First-principles data

compound; symmetry; system; method; remark; result; experiment
PbCrF6; R-3; -; r²SCAN; doubtful: the cell isn't fully relaxed; wavenumber of the lowest-lying optical phonon at the Brillouin zone centre (negative if imaginary) 83.58 cm⁻¹; -
CuAu-ordered Ga₀.₅Al₀.₅As; P4̄m2; -0.75% biaxial strain in the (100) plane; optPBE-vdW; -; theoretical direct band gap 0.801 eV; -
LiAgB₂Se₄; I4̄; -; GGA-PBEsol; -; electron effective mass 0.57 mₑ; -
Li₂SnGeSe₃S; Cm; -; HSE06; -; theoretical direct band gap 2.352 eV; -
Au₂In₃Ag; R3m; -; r²SCAN; -; "DOS near EF (about ±0.2 eV) 0.313 states/eV per atom; unscreened plasma energy averaged over polarisation directions 7.013 eV; basal-plane Drude plasma energy ħω_p 7.282 eV; ħω_p,c 6.442 eV; bulk resistivity × MFP, directional mean 12.25 10⁻¹⁶ Ω m²; bulk resistivity × MFP, basal plane 11.36 10⁻¹⁶ Ω m²"; -
LuScAs₂O₈; I4̄m2; -; MACE-MPA-0 (machine-learned potential); -; atomic volume 12.5 Å³/atom; -
Hg3CdSe2Te2; Pmm2; -; GGA-PBEsol; -; "mass density 7.432 g/cm³; average nearest-neighbor distance 2.701 Å; unit cell dimension a 4.475 Å; b-axis length 8.944 Å; c-axis lattice parameter 6.293 Å; average distance from the Cd site to its 4 nearest neighbors 2.726 Å"; -
MgSc2GeN4; I-42m; -; PET-OMat-S+D3(BJ) (machine-learned potential); without LO-TO splitting; maximum zone-center phonon frequency (no LO-TO splitting) 680 cm⁻¹; -
NbCo₂Cu; Fm3̄m; on the lattice of NbCo2Al; LAK; -; "DOS near EF (about ±0.2 eV) 0.918 states/eV per atom; Fermi-surface average of vF 3.051 10⁵ m/s; electron spin polarization in an energy window around EF -20.85 %; largest single-site spin moment (m_max) 1.818 μB"; -
PdPtF₆; R3̄; -; r²SCAN; -; atomic volume 13.2 Å³/atom; volume = 13.11 Å³/atom (diffraction)
MgCd₅S₆; Cm; -3.6% biaxial strain in the (010) plane; r²SCAN; -; "longest Cd–X distance (X = first-shell neighbor) 2.533 Å; lattice strain Δd/d0 of the (010) planes 3.879 %"; -
CoAsTe; Pmn2₁; -; PBEsol+DMFT; -; theoretical energy gap 0.00 eV; -
Cd2Hg3S3Se2; Imm2; -2.4% biaxial strain in the (001) plane; r²SCAN; -; "unit cell dimension a 4.155 Å; b-axis length 4.158 Å; c-axis lattice parameter 30.99 Å; mass density 6.704 g/cm³; average nearest-neighbor distance 2.570 Å; smallest first-neighbour distance of mercury 2.563 Å"; -
Sc₃HfSb₂C₂; P3m1; -; GGA-PBEsol; -; "DOS near EF (about ±0.2 eV) 0.459 states/eV per atom; VRH shear modulus G 65.08 GPa; E_VRH 164.3 GPa; elastic constant C11 204.2 GPa; elastic constant C12 80.92 GPa; elastic constant C13 66.10 GPa"; -
ZnCd2HgS4; P-42m; -; r²SCAN; -; E_form -0.71 eV per atom; -
PbSn₃Te₄; Cmmm; -; GGA-PBEsol; doubtful: differences from other cells or methods may come from unequal k-meshes, smearings or other settings; wavenumber of the lowest-lying optical phonon at the Brillouin zone centre (negative if imaginary) 20.37 cm⁻¹; -
B₄P₃Sb; P3m1; +1% uniaxial strain along [1-100]; GFN1-xTB (tight binding); -; "strain-induced change in total energy 1.247 meV/atom; applied uniaxial stress (σ > 0 for tension) 3.029 GPa"; -
Sc3Rh2Zn; P4/mmm; -; LDA; -; atomic volume 16.3 Å³/atom; -
La2C2N4IBr; Pm; -; GGA-PBEsol; -; "VRH shear modulus G 36.50 GPa; E_VRH 94.34 GPa; highest Gamma-point phonon wavenumber of the calculated cell 2013 cm⁻¹; LaCN₂Br–LaCN₂I mixing energy (P21/m endmembers as reference) 5.945 meV/atom; νH 0.292; speed of sound (longitudinal, polycrystalline) 4.781 km s⁻¹"; -
SrRhSi; P4/nmm; -; r²SCAN; -; E_form -0.85 eV per atom; -
cubic perovskite caesium magnesium chloride; Pm3̄m; -; SevenNet-0 (machine-learned potential); -; atomic volume 27.2 Å³/atom; -
Mg₂Zn₃S₃Te₂; R3m; -; CAM-B3LYP; doubtful: the k-mesh, or the interpolation on it, may be too coarse; theoretical energy gap 4.95 eV; -
BaBeGeO4; Cm; on the lattice of BaBeSiO4; DD-PBE0; -; theoretical energy gap 7.32 eV; -
BSH; P21/m; -; evGW@r²SCAN; -; theoretical energy gap 6.05 eV; -